Simulation summary

1. PdPt₇Si₄ (space group I-42m): GGA-PBEsol mean atomic volume 15.3 A^3/atom
2. AlB₃P₄ (space group R3m): HSE mean atomic volume 13.6 A^3/atom
3. GaBNAs (space group P-6m2), biaxial ε∥ = -0.5%, (0001) plane: LDA mean atomic volume 15.4 A^3/atom
4. HfPtCuSi2 (space group I-4m2): rev-vdW-DF2 mean atomic volume 15.2 A^3/atom
5. ZrWIr₆ (space group P4/mmm): mBEEF mean atomic volume 14.4 A^3/atom
6. ordered In₀.₂Ga₀.₈P₀.₄As₀.₆ (space group R3m), under 1 GPa: PET-OMAD-S (machine-learned potential) mean atomic volume 22.4 A^3/atom
7. Sb3S2 (space group R-3m): LDA mean atomic volume 24.5 A^3/atom
8. Ti₃Ta₃C₄Si₂ (space group P3m1): GGA-PBEsol mean atomic volume 12.2 A^3/atom
9. rhombohedral Sb (space group R-3m): SevenNet-0+D3(BJ) (machine-learned potential) mean atomic volume 30.1 A^3/atom; vs expt.: volume = 29.99 Å³/atom (78 K, diffraction)
10. LaFeMoC2 (space group I-4m2): r²SCAN mean atomic volume 13.7 A^3/atom
11. Ba₃AsBr₃ (space group Pm-3m): GGA-PBEsol mean atomic volume 39.6 A^3/atom
12. RbK5P2 (space group P3m1), +1.5% biaxial strain in the (0001) plane: Hartree-Fock mean atomic volume 40.7 A^3/atom